First-principles data

[r2SCAN+rVV10] ZnGa₂Te₄ (zinc gallium telluride) (I-42m): volume per atom = 30 Å³/atom
[DFT-r2SCAN] NaGeO(PO4) (Pna21): computed E_g^dir = 4.55 eV
[r2SCAN+U] CsMn₂O₃ (C222₁) (remark: the magnetic order is undecided): net magnetization = 0.0 μ_B/atom
[DFT-r2SCAN] Ta₃MoC₄ (Pm-3m): ΔH_f = -0.5 eV per atom
[the learned potential PET-MAD, at its own relaxed structure and not DFT's] LiB3O5 (P1): V_atom (MLIP) = 8.80 Å³/atom, MLIP formation energy = -2.598 eV per atom, energy with respect to competing phases using a machine-learning interatomic potential = 72 meV atom⁻¹ [experiment: LiB3O5 (Pna21): volume = 9.06 Å³/atom (298 K, diffraction); LiB3O5 (orthorhombic, Pna21): formation enthalpy = -2335.9 kJ/mol (298 K)]
[DFT-PBEsol] Bi2TeO6 (P21/c): net magnetization = 0.0 μ_B/atom
[DFT-r2SCAN] Fe₂Al₅ (C2/m): volume per atom = 14 Å³/atom
[DFT-r2SCAN] BaPa₂O₆ (P-3m1): ΔH_f = -3.8 eV per atom
[DFT-r2SCAN] KMnCl₃ (potassium manganese chloride) (Pnma): theoretical density = 2.72 g/cm3, energy above the convex hull of competing phases = -16 meV atom⁻¹, atomisation energy per atom = 3.50 eV per atom [experiment: KMnCl3 (tetragonal perovskite): density = 2.67 g/cm³ (flotation in toluene)]
[DFT-r2SCAN] monoclinic manganese metagermanate: theoretical density = 4.93 g/cm3, energy above the convex hull of competing phases = -8 meV atom⁻¹, atomisation energy per atom = 5.02 eV per atom [experiment: MnGeO3 (orthopyroxene, Pbca): density = 4.777 g/cm³ (calculated from lattice constants, X-ray diffraction)]
[DFT-r2SCAN] FeCr3S6 (P31m): theoretical density = 3.65 g/cm3, energy above the convex hull of competing phases = 48 meV atom⁻¹, atomisation energy per atom = 4.16 eV per atom
[PBEsol+DMFT at 600 K with a fixed double counting, paramagnetic] TaMnBe (Cmcm), double counting: fixed, kelvin: 600: DMFT-calculated electronic gap of the paramagnet = 0.0 eV, m*/m_band (DMFT) = 1.3, electronic specific heat coefficient γ per formula unit from dynamical mean-field theory = 6.4 mJ/(mol K²), largest long-lived local moment of the paramagnet along a single axis from dynamical mean-field theory = 0.4 μ_B, max. local √⟨m_z²⟩ (DMFT) = 2.05 μ_B
[DFT-HSE06] Cs2C12(C2O4) (P-1): computed E_g^dir = 0.17 eV
[DFT-PBE] CsMnCl₄ (R-3): theoretical density = 2.81 g/cm3, energy above the convex hull of competing phases = 12 meV atom⁻¹, atomisation energy per atom = 3.12 eV per atom
[r2SCAN+rVV10] AgHgSbSe₂S (Cmc2₁): theoretical density = 6.63 g/cm3, atomisation energy per atom = 2.71 eV per atom
[r2SCAN+U+rVV10] K₃NaFeCl₆ (P-1) (remark: the magnetic order is undecided): net magnetization = 0.0 μ_B/atom